Calculated properties

When Ti2Pt3Zn2 [R-3m] is calculated with LDA, the density of states within about 0.2 eV of the Fermi level is 0.590 states/eV per atom.

When a F_N center in cubic InN (1/16 substitution) is calculated with r2SCAN+D3(BJ)-ATM, the substitution energy is -1.81 eV.

When Rb2K2Mg4BiSb3 [I4mm] is calculated with HSE06, the calculated band gap is 1.60 eV.

When tetragonal Ni₂PdPtFe₂ [P4/mmm, No. 123] is calculated with r2SCAN, the formation energy is -0.09 eV/atom.

When Ca substituting for Zn in ZnCN2 [C2] (1 in 8) is calculated with DD-PBE0, the calculated widest gap near the Fermi level is 5.662 eV and the calculated gap between filled and empty levels is 5.662 eV. In the lab, undoped ZnCN2 (I-42d) shows a band gap of 4.32 eV (indirect gap).

When the (112̄0) facet of rhombohedral TiSrF₆ [R3̄m, No. 166] (t_film = 14.3 Å) is calculated with LDA, the electron affinity is 4.90 eV.

When the (001) facet of orthorhombic SnZr₃ [Cmcm, No. 63] (t_film = 10.3 Å) is calculated with PET-OMat-S (machine-learned potential), the surface energy is 1.30 J/m2.

When tetragonal GaRhV₂ [I4/mmm, No. 139] is calculated with HSEsol, the density of states within about 0.2 eV of the Fermi level is 0.336 states/eV per atom.

When the (001) surface of YNi4As2 [P42/mnm] (3.7 Å film) is calculated with r2SCAN, the work function is 4.20 eV.

When a neutral Al-on-La antisite in LaTiAlGe2 [I-4m2] (25-atom cell) is calculated with HSEsol, the density of states within about 0.4 eV of the Fermi level is 0.480 states/eV per atom.

When a Sb_Bi center (site 2 of 2) in rhombohedral HfBi₂SrO₆ [R3, No. 146] (1/6 substitution) is calculated with RS-DDH, the calculated widest gap near the Fermi level is 4.430 eV and the calculated gap between filled and empty levels is 4.430 eV.

We ran HSE06 on a Li_Pt center in L12 Cu₃Pt (1/8 substitution) and found that its substitution energy is 0.33 eV.

We ran PBEsol+DMFT on a sheet of Mn2SnS6 [C2/m] (2 layers) and found that its largest lasting moment of a d shell in the paramagnet is 3.220 μB and its largest instantaneous moment of a d shell is 3.446 μB.

We ran r2SCAN on N substituting for O (site 4 of 6) in MgO [P3m1] (1 in 24) and found that its net spin moment of the cell is 1 μB and its largest spin moment on one atom is 0.682 μB.

We ran PBEsol on orthorhombic PdPt₄Zr [Cmcm, No. 63] and found that its lowest optical phonon at the zone centre (negative if imaginary) is 79.10 cm⁻¹.

When a 2D sheet of rhombohedral HfTeHI [R3m, No. 160] (2 ML) is calculated with r2SCAN+D3(BJ), the cleavage energy is 0.44 J/m2.

We ran PBEsol on a La_Sr center in hexagonal CuPdSr₂As₂ [P6̄m2, No. 187] (1/8 substitution) (remark: doubtful) and found that its substitution energy is -0.67 eV.

We ran AM05 on an Al_Ga⁰ center (site 1 of 2) in rhombohedral Al₅Ga₂As₇ [R3m, No. 160] (42-atom supercell, referenced to the pure elements) (remark: doubtful: it includes the strain energy of another functional's geometry) and found that its formation energy is -0.13 eV.

We ran AM05 on the (110) facet of tetragonal Al₂PdFe [P4/mmm, No. 123] (t_film = 6.2 Å) (remark: doubtful: it includes the strain energy of another functional's geometry) and found that its surface energy is 2.21 J/m2.

We ran HSE06 on the (101̄0) facet of hexagonal CsH [P6₃/mmc, No. 194] (t_film = 7.4 Å) and found that its distance between the film's outermost nuclei is 5.750 Å and its shortest distance between two atoms is 3.003 Å.

When an Y_Ca center in cubic Nb₂Ca₂O₇ [Fd3̄m, No. 227] (1/8 substitution) is calculated with r2SCAN (remark: doubtful: the moment doesn't fit the electron count, so bands are partly filled on this k-mesh), the net spin moment of the cell is 0.788 μB and the largest spin moment on one atom is 0.204 μB.

When a Caᵢ⁰ center in trigonal CaH₂O₂ [P3̄m1, No. 164] (45-atom supercell, referenced to the pure elements) is calculated with optB88-vdW (remark: doubtful: it includes the strain energy of another functional's geometry), the formation energy is 2.08 eV.

When Hg substituting for In (site 2 of 3) in In7As4Sb3 [R3] (7.14% Hg) is calculated with r2SCAN+SOC, the calculated gap between filled and empty levels is 0.000 eV.

When the (101̄0) facet of rhombohedral ZnRh₂Ba [R3̄m, No. 166] (t_film = 7.7 Å) is calculated with HSE06, the density of states within about 0.2 eV of the Fermi level is 0.341 states/eV per atom.